With PET-OMAD-S (machine-learned potential), we obtain for Al2S2Te (I41md) an atomic volume of 25 Å^3/atom.
With DFT-PBEsol, we obtain for LaAuS2 (lanthanum gold sulfide) (Pmma, #51) an atomic volume of 24 Å^3/atom.
With DFT-PBEsol, we obtain for Cu3AsS4 (I-42m, #121) (+2% uniaxial strain along [100]) an atomic volume of 18 Å^3/atom. Experimentally, unstrained Cu3AsS4 (Pmn21) has a volume of 18.46 Å³/atom (diffraction).
With DFT-r2SCAN, we obtain for Cd6ZnSe3Te4 (R3m, #160) an atomic volume of 31 Å^3/atom.